Benchmark for C6H2Cl4 (P21/c)

Volume. Measurements give 16.26 Å³/atom (270 K, diffraction). Calculations give 15.25 Å³/atom with r2SCAN+rVV10.